With DFT-PBEsol, we obtain for BiFeTa2O8 (Cm) (uniaxially strained by +2% along [010]) a lattice constant a of 12.57 Å, a lattice constant b of 3.936 Å, a lattice constant c of 6.207 Å, a density of 8.162 g/cm³, a mean distance to the nearest neighbour of 1.990 Å and a shortest distance from O to its first shell of neighbours of 1.911 Å. With LAK, we obtain for NaFeHf2O6 (Amm2) (remark: not the ground state) a hole mass (harmonic mean over directions) of 1.833 m_e and a largest spin moment on one atom of 4.065 μB. Calculations on HfSn3S8 (R-3m) with MACE-MPA-0 (machine-learned potential) yield a volume of 24.0 Å³ per atom. Calculations on MoCrS4 (P-6m2) with r2SCAN+rVV10 (remark: without LO-TO splitting) yield a highest zone-center phonon of 503 cm⁻¹. Calculations on 8H-SiC (uniaxially strained by -1.6% along [1-100]) with PET-MAD-S 1.6+D3(BJ) (machine-learned potential) yield an energy relative to the unstrained cell of 3.428 meV/atom and a uniaxial stress, positive in tension of -6.852 GPa. Calculations on cubic perovskite CsCdF3 (uniaxially strained by +2% along [110]) with DFT-PBE yield an energy relative to the unstrained cell of 1.377 meV/atom and a uniaxial stress, positive in tension of 1.170 GPa. Calculations on CsRbOs4O12 (I-4m2) with MACE-MPA-0 (machine-learned potential) (remark: doubtful; without LO-TO splitting) yield a highest zone-center phonon of 641 cm⁻¹. With DFT-PBEsol, we obtain for SiO2 (P213) an electron effective mass of 0.55 electron masses. Experiment gives SiO2 (amorphous) an electron mass of 0.5 m_e (film, tunnelling effective mass, thermally grown thin oxide, Fowler-Nordheim tunnelling). With HSE06@PBE, we obtain for MgSn2O3 (P4mm) a calculated band gap of 1.91 eV. Calculations on Ag2I3 (R-3c) with GFN1-xTB (tight binding) yield a volume of 32.3 Å³ per atom. With MEAM (force field), we obtain for FePt3 (P4/mmm) (uniaxially strained by +1.6% along [001]) an energy relative to the unstrained cell of 1.577 meV/atom and a uniaxial stress, positive in tension of 2.282 GPa. Calculations on L12 Ni3Pd (Pm-3m) with DFT-PBE yield a density of states within about 0.2 eV of the Fermi level of 1.671 states/eV per atom, a spin polarisation near the Fermi level of -80.93 %, a shear modulus (Hill average) of 82.27 GPa, a Young's modulus (Hill average) of 215.0 GPa, an elastic constant C11 of 255.7 GPa and an elastic constant C12 of 150.2 GPa. With DFT-PBEsol, we obtain for Ba2Mn2As2O (P63/mmc) (remark: not the ground state) a density of states within about 0.4 eV of the Fermi level of 0.379 states/eV per atom, a spin polarisation near the Fermi level of -19.74 %, a shear modulus (Hill average) of 31.79 GPa, a Young's modulus (Hill average) of 79.90 GPa, an elastic constant C11 of 99.14 GPa and an elastic constant C12 of 49.48 GPa. Calculations on Pb2HfTiO6 (P4/mmm) with DFT-PBE yield a volume of 13.4 Å³ per atom. With DFT-PBE, we obtain for InAlAsSb (Pmm2) (biaxially strained by -0.75% in the (100) plane) a volume of 29.4 Å³ per atom. With DFT (LDA), we obtain for Ta3VO8 (P2/m) a density of states within about 0.4 eV of the Fermi level of 0.476 states/eV per atom, a spin polarisation near the Fermi level of 31.76 % and a largest spin moment on one atom of 1.610 μB. With MACE-MPA-0 (machine-learned potential), we obtain for Mg3CdHg4O8 (Pm) a volume of 15.7 Å³ per atom. With DFT-PBE, we obtain for VAl (P4/mmm) (on the lattice of TiAl) a lowest optical phonon at the zone centre (negative if imaginary) of 215.4 cm⁻¹. Calculations on Pb3HfTi2O9 (P4mm) with DFT-PBE yield a lowest optical phonon at the zone centre (negative if imaginary) of 28.00 cm⁻¹. With PBE+U, we obtain for CsNi2F7 (Cmmm) a volume of 15.7 Å³ per atom. With AM05, we obtain for Li2HfCoP2 (P-4m2) a volume of 15.6 Å³ per atom. With optB88-vdW, we obtain for ordered W0.5Mo0.5Te2 (P-6m2) (biaxially strained by +0.5% in the (0001) plane) an electron effective mass of 0.85 electron masses. With GW (G0W0@PBE), we obtain for cubic LaAlO3 (Pm-3m) (biaxially strained by -0.8% in the (001) plane) a calculated smallest direct gap of 4.881 eV. Experimentally, unstrained LaAlO3 (perovskite, R-3c) has a band gap of 5.6 eV. Calculations on Na4AuVO5 (Cmcm) with PBE+U yield a largest spin moment on one atom of 1.020 μB. With DFT-PBEsol, we obtain for ordered W0.75Mo0.25Si2 (P2/m) (uniaxially strained by +0.8% along [001]) a calculated band gap of 0.00 eV. Calculations on ordered Ta0.5Nb0.5Co3 (P4/mmm) with PET-OMat-S (machine-learned potential) yield a bulk modulus of 212 GPa. Calculations on ordered Ga0.5Al0.5P (P-4m2) (biaxially strained by -2.4% in the (100) plane) with RPBE+D3 yield a hole mass (harmonic mean over directions) of 0.294 m_e, an energy relative to the unstrained cell of 13.44 meV/atom and a mean in-plane stress, positive in tension of -4.339 GPa. Calculations on Cd2Sc2AlGaO8 (Pm) (constrained to the Mg2Sc2AlGaO8 lattice) with DFT-PBEsol yield an electron effective mass of 0.43 electron masses. With DFT-PBEsol, we obtain for WZ InP (biaxially strained by -1% in the (0001) plane) a volume of 24.9 Å³ per atom. Measurements on unstrained InP (F-43m) find a volume of 25.27 Å³/atom (diffraction). Calculations on a two-dimensional structure of MoReSe4 with DFT-PBEsol yield a density of states within about 0.2 eV of the Fermi level of 0.424 states/eV per atom. Calculations on a two-dimensional structure of NbSe2 (uniaxial ΔL/L0 = +1.5% along the in-plane direction orthogonal to a shortest lattice vector) with DFT-PBE yield a mean distance to the nearest neighbour of 2.615 Å, a height between the outermost atoms of 3.345 Å, a shortest distance from Se to its first shell of neighbours of 2.615 Å, a longest distance from Se to its first shell of neighbours of 2.627 Å and a transverse strain in the plane of -0.475 %. Calculations on MoRhCo2 (P3m1) with DFT-PBE yield a magnetic moment of 0.77 μB per atom.